Crystal & Symmetry & System & Functional & Remark & Result & experimental value \\
\hline
In2SeS & P3m1 & sheet, 1 layer & HSE06@PBE & doubtful & ionization potential 6.78 eV & - \\
Ag5Hg & No. 156 & Au_Ag center (site 6 of 10), 10% Au & DFT-PBE & - & lattice constant a 3.015 Å; lattice constant c 28.62 Å; mean distance from the doped site to its 12 nearest neighbours 2.961 Å; change in volume per atom -0.062 % & - \\
wurtzite zinc telluride(11-20) surface & - & 8.7 Å film & HSE06@PBE & - & electron affinity 3.12 eV & ZnTe (zincblende, F-43m): electron affinity 3.53 eV (300 K) \\
orthorhombic platinum monosilicide & No. 62 & Al_Si center, 25% Al & revPBE & - & density of states within about 0.4 eV of the Fermi level 0.224 states/eV per atom & - \\
Hf2ZrN2 & P2/m & - & DFT-PBE & - & energy of formation -1.58 eV per atom & - \\
W4S3O5 & No. 8 & ultrathin sheet, 1 layer & r2SCAN+rVV10 & - & mean electron mass 0.37 electron masses & - \\
GeSi5N8 & No. 6 & V_Si^{0} center (site 2 of 5), 28-atom cell & DFT-PBEsol & - & net spin moment of the cell 3.991 μB; largest spin moment on one atom 0.657 μB & - \\
La2Ni2In(100) surface & No. 127 & 11.3 Å film & DFT-PBEsol & - & density of states within about 0.2 eV of the Fermi level 0.778 states/eV per atom & - \\
chalcopyrite silver gallium diselenide & No. 122 & - & SevenNet-0 (machine-learned potential) & - & volume 25.8 Å³ per atom & volume 24.42 Å³/atom (diffraction) \\
InGaS2 & No. 160 & ultrathin sheet, 2 layers & HSE06@PBE & doubtful & ionization potential 6.77 eV & - \\
Nb2SnPtS8 & - & sheet & RPBE & - & work function 5.43 eV & - \\
gallium monosulfide & No. 166 & ultrathin sheet, 3 layers & PBE+D3(BJ) & - & cleavage energy 0.29 J/m² & - \\
Al2In2PAs3 & No. 25 & - & DFT-PBEsol & - & energy of mixing from In4PAs3 and Al4PAs3 in the Pmm2 structure 10.42 meV/atom & - \\
CuO & P42/mmc & - & DFT (LDA) & - & density of states within about 0.2 eV of the Fermi level 0.529 states/eV per atom; mean Fermi velocity 3.143 10⁵ m/s & - \\
tetragonal gamma-lithium metaaluminate(001) surface & - & 6.3 Å film & PW91 & doubtful: it includes the strain energy of another functional's geometry & surface energy 1.59 J/m² & - \\
LaYAl2O6 & R32 & - & DFT-PBEsol & - & mean electron mass 1.22 electron masses & - \\
AlBN2 & P-4m2 & neutral N vacancy, under -1.2% of biaxial strain in the (001) plane, 64-atom cell & DFT (LDA) & - & net spin moment of the cell 0.994 μB; largest spin moment on one atom 0.065 μB & - \\
Ta2Se3S & P3m1 & neutral S vacancy, 24-atom cell, from the pure elements & PET-OMAD-S (machine-learned potential) & doubtful: it includes the strain energy of another functional's geometry & defect formation energy 3.38 eV & - \\
AlGaAs2 & Cm & - & GFN1-xTB (tight binding) & - & volume 22.8 Å³ per atom & - \\
rutile magnesium difluoride(101) surface & - & 7.7 Å film & HSE06@PBE & - & calculated smallest direct gap 8.301 eV & bulk MgF2 (P42/mnm): band gap 12.2 eV \\
WMoSe4 & Pmma & sheet, 2 layers & PBE+D3(BJ) & - & ionization potential 5.00 eV & - \\
Al4P3As & No. 38 & - & DFT-PBEsol & - & static permittivity 10.8 & - \\
SnGeBi2Sb2Se8 & - & ultrathin sheet & DFT (LDA) & - & calculated band gap 0.00 eV & - \\
Fe2Pt3Ni3 & No. 99 & Cu_Ni center (next to 4 Fe, 4 Ni and 4 Pt), 8.33% Cu & DFT-PBE & - & density of states within about 0.4 eV of the Fermi level 0.945 states/eV per atom; spin polarisation near the Fermi level -51.21 %; net spin moment of the cell 36.7 μB; largest spin moment on one atom 3.068 μB & - \\
Sn2GeSi(001) surface & No. 12 & 7.5 Å film, hydrogen-capped & DFT-PBE & - & electron affinity 4.11 eV & - \\
GaAl5(100) surface & No. 12 & 18.1 Å film & DFT-PBE & - & work function 4.04 eV & - \\
WMoS2Se2 & No. 6 & ultrathin sheet, 1 layer & r2SCAN+D3(BJ) & - & mean distance to the nearest neighbour 2.442 Å; height between the outermost atoms 3.426 Å; lattice constant a 3.237 Å; lattice constant b 5.596 Å & - \\
monoclinic GaTe & C2/m & sheet, 3 layers & DFT (LDA) & - & ionization potential 5.00 eV & GaTe (C2/m): ionisation energy 4.95 eV \\
Mn2PAsS6 & Cm & - & PBE+D2 & - & largest spin moment on one atom 3.490 μB & - \\
stishovite (silicon dioxide) & - & F_i^{0} center, under +1.2% of biaxial strain in the (001) plane, 24-atom cell & vdW-DF & - & net spin moment of the cell 1 μB; largest spin moment on one atom 0.509 μB & - \\
Heusler MnNi2Sb(110) surface & No. 225 & 8.4 Å film & DFT (LDA) & doubtful: it includes the strain energy of another functional's geometry & surface energy 1.30 J/m² & - \\
PtPdTe4(010) surface & No. 14 & 6.8 Å film & DFT (LDA) & - & electron affinity 4.84 eV & - \\